First-principles data

r²SCAN predicts that Ga1 La1 Pt1 (P6̄2m) has a shear modulus of 34 GPa and a Young's modulus of 92 GPa.
HSE predicts that S3 Sc1 Tm1 (R32) (remark: 4f levels left out) has a theoretical band gap of 2.88 eV.
r²SCAN+rVV10 gives Na3Mo2Br9 (P1) a density of 4.14 g/cm³, an energy above competing phases of 41 meV/atom and a cohesive energy of 3.22 eV/atom.
r²SCAN gives Ni3 Sn1 (Pmmn) a net magnetic moment of 0.00 μB per atom.
r²SCAN predicts that CoCu3In2 (P63/mmc) has a volume of 14.8 Å³ per atom.
r²SCAN+rVV10 predicts that PbC6ClF (P-1) has a density of 4.34 g/cm³, an energy above competing phases of 52 meV/atom, a cohesive energy of 6.37 eV/atom and a states at Fermi level of 0.00 per eV per atom.
r²SCAN predicts that KLaTiReO6 (P42/mmc) has a theoretical band gap of 0.00 eV.
r²SCAN gives thiospinel Lu₂FeS₄ a theoretical least direct gap of 0.55 eV.
GGA-PBE predicts that Co1 Cu1 Y2 (Fm3̄m) has a volume of 19.9 Å³ per atom.
r²SCAN gives CsRbCuP (P21/m) a formation energy of -0.40 eV per atom.
r²SCAN predicts that Bi2 Cu1 O5 Pb1 (P1̄) has a density of 8.18 g/cm³ and a cohesive energy of 3.97 eV/atom.
GGA-PBE gives B4 Co4 La1 (P4₂/n) a volume of 10.7 Å³ per atom.
r²SCAN gives As1 F1 Hg1 Sr1 (P4/nmm) a formation energy of -1.87 eV per atom.
r²SCAN gives Ir1 P1 Ru1 (F4̄3m) a formation energy of -0.43 eV per atom.
r²SCAN+rVV10 gives Cd2 Mn3 S5 (R3m) a density of 4.03 g/cm³ and a cohesive energy of 3.80 eV/atom.
GGA-PBE gives tetragonal SmVO₄ (I4₁/amd) a formation energy of -3.02 eV per atom.
r²SCAN gives Mg2 O5 S1 (I4₁/amd) (NSP calculation) a density of 3.00 g/cm³ and a cohesive energy of 4.83 eV/atom.
r²SCAN predicts that MgCm₂TiO₆ (R3̄) has a volume of 11.7 Å³ per atom.
r²SCAN+U predicts that BeMoO4 (I-4) has a density of 2.46 g/cm³ and an energy above competing phases of 15 meV/atom.
GGA-PBE gives ZnCr2Se4 (Fd-3m) a volume of 21.2 Å³ per atom.
HSE gives F8 Ge1 Pd1 (Imm2) a theoretical band gap of 2.77 eV.
r²SCAN predicts that Ca2 Co1 Ga1 O5 (C2) has a density of 4.51 g/cm³, an energy above competing phases of 44 meV/atom and a cohesive energy of 5.27 eV/atom.
PBEsol+DMFT at 600 K with U = 5 eV and J = 0.89 eV, paramagnetic gives O6 Ru2 Sr1 (P3̄1m) (u: 5.0, j: 0.89, double counting: following, kelvin: 600) a paramagnet's gap by DMFT of 1.1 eV, a paramagnet's largest lasting local moment along one axis by DMFT of 2.5 μB and a largest instantaneous local moment along one axis by DMFT of 2.78 μB. In the lab, O6 Ru2 Sr1 (P-31m) shows a band gap of 0.4 eV (single crystal, 10 K, Ru L3 RIXS).
r²SCAN predicts that B2 K2 O6 Zr1 (R3̄m) has a volume of 12.8 Å³ per atom. As measured, it has a volume of 12.83 Å³/atom (diffraction).
r²SCAN gives La4N3F3 (Pmma) a volume of 16.6 Å³ per atom.
HSE predicts that Pd1 Pt1 S2 (Pmmm) has a formation energy of -0.59 eV per atom.
r²SCANh predicts that double perovskite Ca₂TiSiO₆ has a volume of 10.1 Å³ per atom. When Ca2TiSiO6 (Fm-3m) is measured, the volume is 10.17 Å³/atom (diffraction).
GGA-PBE predicts that Co1 Cr2 O7 (C2) has a density of 3.38 g/cm³, an energy above competing phases of -9 meV/atom and a cohesive energy of 5.06 eV/atom.
HSE gives Br1 I3 Rb4 (Cmmm) a theoretical least direct gap of 4.87 eV.
GGA-PBE gives half-Heusler LiMgSb a net magnetic moment of 0.00 μB per atom.
r²SCAN predicts that SrHI (P4/nmm) has a volume of 27.4 Å³ per atom. In the lab, it shows a volume of 26.91 Å³/atom (diffraction).
r²SCAN gives Hg1 O3 V1 (C2/m) a net magnetic moment of 0.00 μB per atom.